Sr2ZrRuO6 (C2/m) by SevenNet-0 (machine-learned potential) => compression modulus 154 GPa
trigonal NiCo2Ir (P3m1) by PET-OMat-S (machine-learned potential) => compression modulus 218 GPa
AlCoPtNi (Pmm2) by EAM (force field) => compression modulus 153 GPa
trigonal MoCrN2 (P-3m1) by PET-OMat-S (machine-learned potential) => compression modulus 269 GPa
AsSbSe2Te (R3m) by SevenNet-0+D3(BJ) (machine-learned potential) => compression modulus 47 GPa
cubic Laves phase LuAl2 (Fd-3m) by DFT-PBE => compression modulus 84 GPa
InAlAsBi (P3m1) by PET-MAD-S 1.6 (machine-learned potential) => compression modulus 50 GPa
Hf3Ru2 (P63/m) by DFT-PBE => compression modulus 146 GPa
trigonal ReMoP2 (P-3m1) by SevenNet-l3i5 (machine-learned potential) => compression modulus 211 GPa
LaGe3 (Pm-3m) by DFT (LDA) => compression modulus 83 GPa
rhombohedral InBi2ScO6 (R-3) by DFT-PBEsol => compression modulus 98 GPa
monoclinic Ga7InP5As3 (Cm) by MACE-MPA-0 (machine-learned potential) => compression modulus 75 GPa
cubic LaIn (Pm-3m), with the lattice vectors of ThLa by DFT-PBEsol => compression modulus 39 GPa
trigonal ScLaTe3 (P3m1) by PBE+D3(BJ) => compression modulus 25 GPa
In5AlP6 (Cm) by SevenNet-0 (machine-learned potential) => compression modulus 59 GPa
tetragonal In3P2As (I-4m2) by DFT (LDA) => compression modulus 69 GPa
TaW2Mo3N6 (P3m1) by PET-OMAD-S (machine-learned potential) => compression modulus 254 GPa
tetragonal TaZrC2 (P4/mmm) by PET-OMAD-S (machine-learned potential) => compression modulus 262 GPa
tetragonal nickelous fluoride (P4_2/mnm), with the lattice vectors of MnF2 by SevenNet-l3i5 (machine-learned potential) => compression modulus 61 GPa [lab value: unstrained NiF2 (rutile, P42/mnm): bulk modulus 120.71 GPa (300 K, adiabatic, Hill average from single-crystal elastic constants, ultrasonic pulse)]
gamma-copper monoiodide by PBE+U => compression modulus 32 GPa [lab value: bulk modulus 36.6 GPa (powder, high-pressure neutron diffraction)]
NaVSeS (P-6m2) by PET-OMAD-S+D3(BJ) (machine-learned potential) => compression modulus 80 GPa
orthorhombic CdLaLiAs2 (Pmmm), with the lattice vectors of LiLaCdP2 by DFT-PBEsol => compression modulus 98 GPa
Au2SbBi (P4/mmm) by rev-vdW-DF2 => compression modulus 78 GPa
rhombohedral AlGa3TlSb5 (R3m) by PET-MAD-S 1.6+D3(BJ) (machine-learned potential) => compression modulus 48 GPa
orthorhombic In4P3Sb (Amm2) by SevenNet-l3i5 (machine-learned potential) => compression modulus 46 GPa
Hg3S2Se (P3m1) by Stillinger-Weber (force field) => compression modulus 62 GPa
Au3Pd (Pm-3m), on the lattice of Au3Cu by DFT-PBEsol => compression modulus 223 GPa
monoclinic Ge4S5TeSe2 (Cm) by PET-OMat-S (machine-learned potential) => compression modulus 44 GPa
Heusler AlFe2Cr by DFT-PBEsol => compression modulus 236 GPa
tetragonal ZnZr2 (I4/mmm) by DFT-PBE => compression modulus 98 GPa
HfNbSi4 (Amm2) by PET-OMAD-S (machine-learned potential) => compression modulus 145 GPa
zinc blende gallium(III) antimonide by DFT (r2SCAN) => compression modulus 52 GPa [lab value: bulk modulus 57.8 GPa (zincblende)]